First-principles data

compound & space group & case & lab value & theory & remark & result \\
\hline
triclinic Ba-Sr-Ca compound Ba$_4$Sr$_4$Ca$_5$ & P$\bar{1}$ & neutral Sr antisite on the Ca site (next to 4 Ba and 8 Ca), 26-atom simulation cell & - & HSE12s & - & DOS within ~0.4 eV of E$_F$ 1.221 states/eV per atom \\
monoclinic PtSnV$_2$Se$_8$ (platinum tin vanadium selenide) & C2/m & - & - & HSE06+D3(BJ) & - & calculated band-gap energy 0.00 eV \\
orthorhombic ordered TlTe$_{0.5}$S$_{1.5}$ & Pnma & - & smallest direct gap 1.61 eV (UV/Vis/NIR absorption) & PBEsol & - & calculated max. energy gap near E$_F$ 0.985 eV; calculated electronic gap between occupied and empty levels 0.985 eV \\
Mg2Ni3P & P63/mmc & (10-10) surface, 4.2 Å film & - & PET-MAD-S 1.6 (machine-learned potential) & - & surface energy 1.69 J m-2 \\
2H-YCuO$_2$ & - & Br substituting for O, 1 of 16 replaced & - & HSE06 & doubtful: it includes the strain energy of another functional's geometry & substitution energy E$_{sub}$ 4.45 eV \\
hexagonal Ba-Ag-Bi compound BaAgBi & P$\bar{6}$m2 & neutral Ag-site vacancy, 24-site supercell, all Δμ = 0 relative to the elemental phases & - & HSE06 & doubtful: it includes the strain energy of another functional's geometry & E$_{form}$ 0.65 eV \\
tetragonal Ti-Ru-Au compound Ti$_3$Ru$_2$Au(101) surface & P4/mmm & 11.6 Å slab & - & PET-OMat-S (machine-learned potential) & - & surface energy 2.11 J m-2 \\
monoclinic ordered Mg$_{0.5}$Hg$_{0.5}$S & Cm & Cu substituting for Mg (site 2 of 2), 1 of 8 replaced & - & PBEsol & - & substitution energy E$_{sub}$ 3.04 eV \\
orthorhombic Sr-Pd compound SrPd$_{12}$ & Immm & - & - & r2SCAN & - & DOS within ~0.4 eV of E$_F$ 1.306 states/eV per atom \\
triclinic ordered GeS$_{0.375}$Se$_{0.625}$ & P1 & - & - & GW (G₀W₀@r2SCAN) & - & calculated max. energy gap near E$_F$ 1.473 eV; calculated electronic gap between occupied and empty levels 1.473 eV \\
In2Si2O7 & C2/m & V substituting for In, 1 in 6 & - & HSE06 & - & calculated max. energy gap near E$_F$ 3.427 eV; calculated electronic gap between occupied and empty levels 3.427 eV; total spin moment per cell 2 Bohr magnetons; largest local spin magnetic moment μ$_{spin}$ 1.689 Bohr magnetons \\
trigonal Ru-Rh-Co compound Ru$_4$Rh$_3$Co$_5$ & P3m1 & - & - & PET-OMat-S (machine-learned potential) & - & Voigt–Reuss–Hill shear modulus 118.8 GPa; Hill Young's modulus E$_H$ 301.5 GPa; C$_{11}$ 394.4 GPa; C$_{12}$ 136.1 GPa; C$_{13}$ 121.0 GPa; C$_{33}$ 408.7 GPa \\
pyroxene-type BiGaO$_3$(001) surface & - & 14.9 Å slab & - & r2SCAN & - & E$_{vac}$ − E$_{CBM}$ 2.55 eV \\
hexagonal Zr$_3$Nb$_2$Ge$_3$ (zirconium niobium germanide) & P6$_3$/mcm & - & - & rMS-RPBEl & - & DOS within ~0.4 eV of E$_F$ 0.572 states/eV per atom \\
cubic Laves phase NbCo$_2$ & - & As substituting for Co, 1 of 16 replaced & - & PET-OMat-S (machine-learned potential) & - & substitution energy E$_{sub}$ -0.87 eV \\
monoclinic Ti-Ag-Al compound Ti$_3$AgAl$_4$ & P2/m & - & - & r2SCAN & - & DOS within ~0.4 eV of E$_F$ 0.670 states/eV per atom \\
monoclinic InGa$_4$AlSb$_6$ (indium gallium aluminum antimonide) & P2 & Te substituting for Sb (next to 1 Al, 2 Ga and 1 In), 1 of 24 replaced & - & r2SCAN & - & cell parameter a 6.227 Å; b-axis length 6.231 Å; cell length c 9.863 Å; ⟨d⟩ from the doped site to its 4 NNs 2.812 Å; volume change per atom 1.054 % \\
orthorhombic Hf-Co-Ga compound Hf$_3$Co$_3$Ga & Cmcm & neutral Hf antisite on the Ga site, 42-site supercell, all Δμ = 0 relative to the elemental phases & - & PBEsol & - & E$_{form}$ 1.30 eV \\
tetragonal ordered Hg$_{0.5}$Zn$_{0.5}$Se & P$\bar{4}$m2 & Ag substituting for Zn, 1 of 8 replaced & - & r2SCAN & - & cell parameter a 4.179 Å; cell length c 5.982 Å; ⟨d⟩ from the doped site to its 4 NNs 2.605 Å; volume change per atom 0.781 % \\
orthorhombic ordered CdPtSi$_{0.5}$Ge$_{0.5}$ & Pmc2$_1$ & - & - & r2SCAN+rVV10 & doubtful: it includes the strain energy of another functional's geometry & energy relative to the composition-weighted average of CdPtSi and CdPtGe in their Pnma forms -0.221 meV atom⁻¹ \\
tetragonal Au-Cu compound AuCu$_2$ & I4/mmm & Ag substituting for Au, Ag doping level: 11.1% & - & MVS & doubtful & DOS within ~0.4 eV of E$_F$ 0.247 states/eV per atom \\
rhombohedral YTlSeTe & R3m & Zr substituting for Y, 1 of 7 replaced & - & HSE06 & doubtful & calculated max. energy gap near E$_F$ 0.544 eV \\
ilmenite-type zinc metastannate & - & Ag substituting for Sn, 1 of 8 replaced & - & r2SCAN & - & total spin moment per cell 1 Bohr magnetons; largest local spin magnetic moment μ$_{spin}$ 0.375 Bohr magnetons \\
orthorhombic Ni$_2$SnAs (nickel tin arsenide) & Pmmn & (001) face, 13.0 Å slab & - & HSE06 & - & calculated band-gap energy 0.00 eV \\
B3AlNP3 & Amm2 & - & - & vdW-DF3-opt2 & doubtful: it includes the strain energy of another functional's geometry & ΔH$_f$ -0.48 eV per atom \\
VTa4NbC6 & P3m1 & neutral Ta vacancy (site 1 of 4), 48-atom cell, from the pure elements & - & HSE06 & doubtful: it includes the strain energy of another functional's geometry & E$_{form}$ 5.14 eV \\
orthorhombic B$_3$P$_2$As & Pmm2 & - & - & r2SCAN & - & cell parameter a 3.263 Å; b-axis length 9.791 Å; cell length c 4.617 Å \\
cubic Ti$_6$Ga$_2$C (titanium gallium carbide) & Fm$\bar{3}$m & - & - & HISS & - & DOS within ~0.2 eV of E$_F$ 0.381 states/eV per atom; spin polarization ratio near the Fermi energy -28.44 %; largest local spin magnetic moment μ$_{spin}$ 0.700 Bohr magnetons \\
rhombohedral Cs$_5$AuAs$_2$ (cesium gold arsenide) & R$\bar{3}$m & - & - & HSE06 & - & C$_{44}$ 3.38 GPa; ν (Hill average) 0.333; speed of sound (longitudinal, polycrystalline) 2.142 km s⁻¹; transverse elastic wave velocity in the polycrystal 1.072 km s⁻¹; θ$_D$ from elastic constants 104.0 K \\
φ-AgIn$_2$ & I4/mcm & Ni substituting for In, 1 of 16 replaced & - & HSE06 & - & DOS within ~0.4 eV of E$_F$ 0.350 states/eV per atom \\
monoclinic Rh-Pt-Pd compound RhPt$_8$Pd$_2$ & C2/m & - & - & PET-OMAD-S (machine-learned potential) & - & lowest optical phonon frequency at Γ (imaginary shown as negative) 83.89 cm^-1 \\
tetragonal ordered TiCoCuGa$_{0.5}$Al$_{0.5}$ & P$\bar{4}$m2 & neutral Ga antisite on the Cu site, 32-site supercell, all Δμ = 0 relative to the elemental phases & - & HSE06 & doubtful: it includes the strain energy of another functional's geometry & E$_{form}$ -0.13 eV \\